Computed values

Li2MoO4 (P21/c) by PBEsol -> formation energy per atom -2.18 eV per atom [expt.: Li2MoO4 (R-3): formation enthalpy = -1520 kJ/mol (298.15 K, National Bureau of Standards evaluation of thermochemical measurements)]
Pd3US4 (Pm-3n) by r2SCAN+rVV10 -> maximum on-site magnetic moment 2.35 μB, net magnetization 0.20 T, magnitude of the spin polarisation P at the Fermi energy 11 %, energy change from FM to the most stable non-FM ordering 26 meV per magnetic atom
cation-first GaInPSb/InAs at −1% strain with P–Ga pairs by our DFT code (r2SCAN) (remark: positive if it keeps its carrier in the second material) -> ΔEv -0.313 eV, ΔECB 0.295 eV
Ra2ScGaO5 (Imma) by NEVPT2 -> ⁴A2→⁴T2 transition energy of Cr³⁺ 1.56 eV, Cr³⁺ ⁴T1(F) band energy 2.54 eV
PrNiH3 (Cmcm), (010)-oriented surface, non-spin-polarized by r2SCAN -> E_surf 0.78 J/m2
CdBe15S16 (I-43m) by r2SCAN -> D_calc 2.63 g/cc, energy relative to the most stable decomposition products 27 meV per atom
NaAlTe2 (I-42d) by HSE06 -> calculated band gap 3.09 eV
KNaO (Pnma) by r2SCAN -> net magnetization 0.00 μB per atom
CsAu (Fm-3m) by HSE06 -> calculated lowest direct bandgap 2.50 eV, calculated band gap with SOC 2.46 eV [expt.: CsAu (Pm-3m): optical gap = 2.6 eV (optical absorption)]
(Ca11Lu1)(Sc7Mg1)(Si12)O48:Ce garnet by VASP (PBE) -> host lattice parameter 12.322 Å, emitted photon energy 2.413 eV, vibronic bandwidth (300 K) 220 meV
IrSi (P63/mmc) by PBE -> formation energy per atom -0.53 eV per atom [expt.: IrSi (Pnma): formation enthalpy = -128.8 kJ/mol, or -0.6675 eV/atom (powder, high-temperature direct synthesis calorimetry)]
CdTe cell with 2 extra Cl, 3 missing Te and net charge +2 (structure no. 270135) by r2SCAN -> energy relative to the initial configuration -0.29 eV
NiB (Cmcm) by PBEsol -> D_calc 7.36 g/cc, density of states at the Fermi energy 0.28 per eV per atom [expt.: density = 7.13 g/cm³ (CrB type)]
Rb3BaH5 (P-3m1), neutral missing hydrogen atom by r2SCAN -> E_vac (most electronegative element) 0.94 eV, vacancy-induced change in total magnetic moment 1 μB
BeCN2 (Pmc21) by r2SCAN -> D_calc 1.94 g/cc, crystal binding energy relative to isolated atoms 5.82 eV per atom
EuF3 (P63/mmc) by r2SCAN (remark: the magnetic order is undecided) -> energy change from FM to the most stable non-FM ordering 1 meV per magnetic atom
NaSi (C2/c) by r2SCAN -> formation energy per atom -0.07 eV per atom
Ba2Ni2Ga3Si (Cm) by r2SCAN -> D_calc 6.08 g/cc, energy relative to the most stable decomposition products 42 meV per atom, crystal binding energy relative to isolated atoms 3.81 eV per atom, density of states at the Fermi energy 0.50 per eV per atom
germanium–silicon with 5% silicon content, grown at 550 °C and doped with gallium to 10^20.11 atoms/cm³ by VASP (PBEsol) -> log10 of the hole concentration in cm⁻³ 20.11
C impurity in Al45In3N48 strained by +1% by HSE (32% exact exchange) -> ΔE vs. unstrained binaries 38 meV per cation
orthorhombic CaZrO3 (Pnma) by r2SCAN+rVV10 -> D_calc 4.65 g/cc, energy relative to the most stable decomposition products -20 meV per atom, crystal binding energy relative to isolated atoms 7.00 eV per atom [expt.: density = 4.621 g/cm³ (perovskite type, X-ray cell volume)]
KPt (P63/mmc) by PBE -> D_calc 6.03 g/cc, crystal binding energy relative to isolated atoms 3.22 eV per atom, density of states at the Fermi energy 0.50 per eV per atom
Au3NbTe4 (P-43m) by r2SCAN+rVV10 -> minimum anti-site pair energy 2.59 eV
RhPb (P6/mmm) by PBE -> atomic volume 21.6 Å^3/atom [expt.: volume = 20.61 Å³/atom (diffraction)]